| formula | symmetry | system | theory | average volume per atom [Å³/atom] | expt. |
|---|---|---|---|---|---|
| TaHfN | P3m1 | - | PET-OMat-S (machine-learned potential) | 14.4 | - |
| In3SbS2 | Fmmm | - | HISS+SOC | 24.2 | - |
| MgSi | Cmcm | - | PBEsol | 18.5 | - |
| TaSe2 | P6_3/mmc | - | r2SCAN+SOC | 25.6 | volume 21.58 Å³/atom (diffraction) |
| CrAu5 | Cmmm | -2.25% biaxial strain in the (001) plane | MACE-MPA-0 (machine-learned potential) | 17.6 | - |
| PS2 | C2 | - | SCAN+rVV10 | 23.1 | - |
| GaCuPt2 | Fmmm | - | HSE06 | 14.0 | - |
| HgCu2GeS2Te2 | Fmm2 | +1.6% (010) biaxial strain | PBEsol | 24.0 | - |
| ordered Mg0.25Zn0.75O | I-42m | - | rigid-ion Morse (force field) | 11.8 | - |
| V2TaSiC4 | P3m1 | +2% (10-10) biaxial strain | r2SCAN | 12.0 | - |
| CuZnCaGe2 | I-4m2 | - | MS-PBEl | 18.2 | - |
| Sn3PbSi | R3m | - | LDA | 30.8 | - |
| θ-MnN | - | +1.6% (001) biaxial strain | PBEsol | 8.7 | - |
| ZrHf2Ba3O9 | Cmmm | - | SevenNet-l3i5 (machine-learned potential) | 15.0 | - |
| Ti2GeC | R-3m | - | vdW-DF3-opt1 | 13.2 | - |
| α-IrV | - | -2.4% uniaxial deformation along [010] | r2SCAN | 13.5 | unstrained IrV (Cmmm): volume 13.67 Å³/atom (diffraction) |
| MnTi3 | Immm | - | LDA | 14.2 | - |
| ordered Ba0.25Ca0.75S | P4/mmm | - | SevenNet-l3i5+D3(BJ) (machine-learned potential) | 25.4 | - |
| ordered Hf0.5Ti0.5Ru | Fm-3m | +2.4% (001) biaxial strain | r2SCAN | 16.2 | - |
| Be2TeO | Cm | - | PET-OMAD-S (machine-learned potential) | 16.2 | - |
| ZnNiNa2O4 | P2/m | +2.4% uniaxial deformation along [100] | HSE06 | 10.2 | - |
| SiP | R-3m | +2% biaxial strain in the (0001) plane | PET-OMAD-S+D3(BJ) (machine-learned potential) | 19.3 | unstrained SiP (Cmc21): volume 20.64 Å³/atom (293 K, diffraction) |
| stannite SnCdAg2Se4 | - | - | PBEsol | 27.2 | - |
| TiAgNaF6 | P312 | - | PBEsol | 14.8 | - |
| InAuZr | F-43m | - | HSEsol | 21.9 | - |
| rhombohedral TiBaO3 | - | +1.5% uniaxial deformation along [11-20] | r2SCAN | 13.1 | unstrained TiBaO3 (R3m): volume 12.84 Å³/atom (diffraction) |
| Sr3SiO5 | I4/mcm | - | rigid-ion Morse (force field) | 14.7 | Sr3SiO5 (P4/ncc): volume 14.45 Å³/atom (diffraction) |
| GaRhNb6 | Pm-3 | - | PBEsol | 16.7 | - |
| NiMg3O4 | Pm-3m | -3% uniaxial deformation along [110] | MACE-MPA-0+D3(BJ) (machine-learned potential) | 9.2 | - |
| NbScCa2O6 | Fm-3m | - | BEEF-vdW | 13.2 | - |
| ZrIn3Sc3Se8 | R-3m | - | PBEsol | 25.3 | - |
| AlGa5N4P2 | P3m1 | - | PBEsol | 13.9 | - |